Simulation summary

crystal & symmetry & system & functional & average volume per atom [Å3/atom] & measured \\
\hline
Sr2CuSi2O7 & P-421m & - & DFT-r2SCAN & 13.9 & - \\
Ag2ZrF7 & Cmcm & - & r2SCAN+rVV10 & 14.8 & - \\
Ti2VO5 & Cmcm & - & DFT-r2SCAN & 11.4 & - \\
ordered Mg$_{0.75}$Zn$_{0.25}$S & P3m1 & - & DFT-r2SCAN & 21.9 & - \\
Al$_4$NiSr & Pmma & - & DFT-r2SCAN & 19.1 & - \\
LiSi3P3 & Pmc21 & - & DFT-r2SCAN & 19.5 & - \\
HfTe5 & Cmcm & - & r2SCAN+rVV10 & 33.6 & volume 32.95 Å³/atom (diffraction) \\
CdAg$_2$Lu & Fm-3m & - & DFT-r2SCAN & 20.0 & - \\
SnHgS & P2$_1$/m & - & r2SCAN+rVV10 & 27.4 & - \\
Zr$_4$InSe$_8$ & R-3m & - & DFT-r2SCAN & 29.3 & - \\
InRh$_3$Mg$_2$ & P-3m1 & - & DFT-r2SCAN & 15.3 & - \\
RhMg$_2$Ge & P6$_3$/mmc & - & DFT-r2SCAN & 17.3 & - \\
W$_5$NbLa$_{36}$O$_{72}$ & P-1 & - & DFT-r2SCAN & 16.0 & - \\
Ni$_2$Sc$_2$Ge$_3$ & Cmcm & - & DFT-r2SCAN & 15.7 & - \\
ZrHf$_4$N$_6$ & Cmcm & - & DFT-r2SCAN & 11.9 & - \\
Ru$_2$YSiC & Cmcm & - & DFT-r2SCAN & 14.9 & - \\
Ga$_8$Mg$_3$K & P3m1 & spin-paired calculation & DFT-r2SCAN & 22.4 & - \\
In$_2$Se$_2$S & I4$_1$md & - & HSEsol & 33.0 & - \\
Ta4FeGe & P4/mcc & - & DFT-r2SCAN & 16.3 & - \\
AlAsO$_3$ (aluminum arsenite) & R-3 & - & rev-vdW-DF2 & 12.7 & - \\
AuHoS$_2$ & P3m1 & - & r2SCAN+rVV10 & 22.2 & - \\
ilmenite-type TiSnO3 & R-3 & - & r2SCAN+rVV10 & 15.2 & - \\
Sc6Ru7Ga16 & Fm-3m & - & r2SCAN+rVV10 & 16.0 & - \\
Co4GaGe3 & R3 & - & DFT-r2SCAN & 12.2 & - \\
CdSnSbP & Cc & - & r2SCAN+rVV10 & 29.4 & - \\
V$_2$Nb & Fd-3m & - & DFT-r2SCAN & 15.1 & - \\
BiTmO$_3$ & Ibca & - & DFT-r2SCAN & 15.5 & - \\
Bi$_{12}$GeO$_{20}$ & I23 & - & HSEsol & 15.5 & volume 15.82 Å³/atom (diffraction) \\
Bi$_3$Sc$_4$Te & Pm-3m & - & DFT-r2SCAN & 26.8 & - \\
NiFe$_4$ & Fmmm & - & DFT-r2SCAN & 11.5 & - \\
ordered Ge$_{0.125}$Si$_{0.875}$ & I-43m & - & r2SCAN+rVV10 & 20.3 & - \\
ordered CdTe$_{0.2}$Se$_{0.8}$ & P3m1 & - & r2SCAN+rVV10 & 29.6 & - \\